Compound & Space group & Case & Functional & Computed band-gap energy [eV] & expt. \\
\hline
Ag2Ir4MoTi & P-4m2 & - & HISS & 0.00 & - \\
Mo$_{2}$SSe$_{3}$ & Cm & pressurized to 1 GPa & rev-vdW-DF2 & 0.00 & - \\
GeCl$_{3}$ & R-3 & pressurized to 4 GPa & evGW0@r²SCAN & 6.73 & - \\
VSnS2Se2 & C2/m & - & DFT (LDA) & 0.00 & - \\
CaMgC$_{2}$N$_{4}$ & R-3m & - & evGW0@r²SCAN & 6.03 & - \\
ZnGd$_{3}$O & R-3m & lattice parameters set to MgGd$_{3}$O values & DFT-HSE06 & 0.00 & - \\
Ca$_{2}$HfO$_{4}$ & I4/mmm & - & DD-RSH-CAM & 6.25 & - \\
FeSeO & P2$_{1}$/c & pressurized to 10 GPa & DFT-PBEsol & 0.40 & - \\
CdSnAs2 & Cm & on the lattice of HgSnAs2 & DFT-HSE06 & 0.00 & unstrained CdSnAs2 (I-42d): band gap 0.26 eV \\
Ge$_{6}$SSe$_{3}$Te$_{2}$ & P3m1 & - & DFT-HSE06 & 0.71 & - \\
Pb4SbBr5 & C2/m & - & MGGAC & 1.52 & - \\
MgAg$_{2}$GeTe$_{4}$ & Fmm2 & - & evGW0@r²SCAN & 0.67 & - \\